In the lab, bulk AlAs (zinc blende, F-43m) shows a band gap of 2.2 eV (300 K).
Q: What does LDA give for the (10$\bar{1}$0) surface plane of wurtzite AlAs (space group P6$_3$mc, no. 186) (10.5 Å thick film)?
A: The calculated band gap is 1.49 eV.

Task: estimate the PBE+D3(BJ) result for HfSn4S10 (space group C2/m).
Answer: calculated band gap 0.76 eV

Q: What does HSE06 give for a 2D sheet of Bi$_3$Sb$_3$Se$_5$S$_4$?
A: The calculated band gap is 1.15 eV.

Task: estimate the PBE result for ScInAlN$_3$ (space group Cm, no. 8).
Answer: calculated band gap 1.74 eV

Task: estimate the PBEsol result for the (11-20) surface of Al2AsSb (space group R3m) (10.6 Å film).
Answer: calculated band gap 0.50 eV

In the lab, Cu3AsSe4 (I-42m) shows a band gap of 0.88 eV (298 K).
Q: What does r2SCAN give for Cu$_3$AsSe$_4$ (space group Fmm2, no. 42)?
A: The calculated band gap is 0.00 eV.

As measured, HfSe2 (P-3m1) has a band gap of 1.24 eV (300 K, transmittance and thermoreflectance).
Q: What does HSE06 give for 1T-HfSe$_2$?
A: The calculated band gap is 0.89 eV.

Q: What does HSE06@PBE give for Cd$_3$SeTe$_2$ (space group Imm2, no. 44)?
A: The calculated band gap is 1.21 eV.

Task: estimate the WC result for the (001) surface plane of TbN (space group Fm$\bar{3}$m, no. 225) (4.9 Å thick film).
Answer: calculated band gap 0.00 eV

Task: estimate the PBEsol result for the (010) surface of Ta2VC3 (space group Immm) (10.9 Å film).
Answer: calculated band gap 0.00 eV

Task: estimate the PBE result for the (10$\bar{1}$0) surface plane of HfNbAlC (space group P$\bar{3}$m1, no. 164) (8.3 Å thick film).
Answer: calculated band gap 0.00 eV

As measured, GaSb (F-43m) has a band gap of 0.72 eV (cubic, 300 K).
Q: What does rVV10 give for zinc-blende GaSb (space group F-43m)?
A: The calculated band gap is 0.00 eV.

Q: What does PBE give for the (100) surface plane of Fe$_2$Co$_5$ (space group C2/m, no. 12) (11.8 Å thick film)?
A: The calculated band gap is 0.00 eV.

Task: estimate the SCAN result for NaLiTaNbO$_6$ (space group R3, no. 146).
Answer: calculated band gap 3.61 eV

Experiment gives PbSe0.5Te0.5 (alloy, Fm-3m) a band gap of 0.3 eV (300 K, optical gap).
Task: estimate the HSE06 result for Pb2SeTe (space group R-3m).
Answer: calculated band gap 0.87 eV

In the lab, bulk Li3Bi (Fm-3m) shows a band gap of 0.7 eV (thermal gap).
Q: What does r²SCAN+D3(BJ) give for the (0001) surface of Li3Bi (space group P63/mmc) (12.8 Å film)?
A: The calculated band gap is 1.09 eV.

Task: estimate the HSE06 result for Mg3STe2 (space group P-3m1).
Answer: calculated band gap 1.10 eV

Q: What does HSE06@PBE give for the (11$\bar{2}$0) surface plane of CsAsF$_6$ (space group R$\bar{3}$, no. 148) (7.4 Å thick film)?
A: The calculated band gap is 8.31 eV.

Measurements on bulk Ga2O3 (α, corundum, R-3c) find a band gap of 5.1 eV.
Q: What does HSE06@PBE give for the (0001) surface of alpha-Ga2O3 (space group R-3c) (11.2 Å film)?
A: The calculated band gap is 4.55 eV.

In the lab, Au (Fm-3m) shows a band gap of 0 eV (a metal, no gap).
Task: estimate the PW91 result for fcc Au.
Answer: calculated band gap 0.00 eV

Q: What does HSE06 give for a 2D sheet of ZrSnSe$_2$S$_2$?
A: The calculated band gap is 0.00 eV.

Task: estimate the LDA result for a 2D sheet of MnPtS$_4$ (space group P2/m, no. 10) (thickness of 2 layers).
Answer: calculated band gap 0.00 eV

Q: What does LDA give for the (110) surface of SrMg (space group Pm-3m) (11.8 Å film)?
A: The calculated band gap is 0.00 eV.

Task: estimate the PBE result for a slab cut parallel to the (100) plane of TaTiSi$_2$ (about 10 Å thick, orientation given in the ordered crystal's axes, with niobium in place of the outermost titanium).
Answer: calculated band gap 0.00 eV

Q: What does PBE0@PBE give for BAlN2 (space group P3m1)?
A: The calculated band gap is 6.16 eV.

Measurements on C (diamond, Fd-3m) find a band gap of 5.33 eV.
Task: estimate the PBEsol+D3 result for hexagonal diamond (C).
Answer: calculated band gap 3.26 eV

Measurements on In0.5Ga0.5N (alloy, wurtzite, P63mc) find a band gap of 1.75 eV (film, 295 K, optical absorption).
Task: estimate the HSE06@PBE result for ordered In$_{0.5}$Ga$_{0.5}$N (space group Pmn2$_1$, no. 31).
Answer: calculated band gap 1.61 eV

Task: estimate the HSE06@PBE result for the (110) surface plane of thortveitite-type Mg$_2$As$_2$O$_7$ (10.2 Å thick film).
Answer: calculated band gap 5.42 eV

In experiments on bulk In0.5Ga0.5Sb (alloy, F-43m), the band gap is 0.34 eV.
Q: What does PBEsol give for the (11$\bar{2}$0) surface plane of ordered In$_{0.5}$Ga$_{0.5}$Sb (space group P3m1, no. 156) (8.9 Å thick film)?
A: The calculated band gap is 0.93 eV.

When bulk NbN (phase not stated) is measured, the band gap is 0 eV (a metal, no gap).
Task: estimate the RPBE result for the (11$\bar{2}$0) surface plane of WC-type NbN (5.9 Å thick film).
Answer: calculated band gap 0.00 eV

In experiments on Zn0.5Cd0.5Se (alloy, F-43m), the band gap is 2.1 eV (experimental value quoted from Adachi's 2009 compilation).
Q: What does HSE06@PBE give for ordered Zn$_{0.5}$Cd$_{0.5}$Se (space group R3m, no. 160)?
A: The calculated band gap is 1.58 eV.

In experiments on bulk PdSi (B31, Pnma), the band gap is 0 eV (a metal, no gap).
Task: estimate the WC result for the (100) surface of MnP-type PdSi (space group Pnma) (5.5 Å film).
Answer: calculated band gap 0.00 eV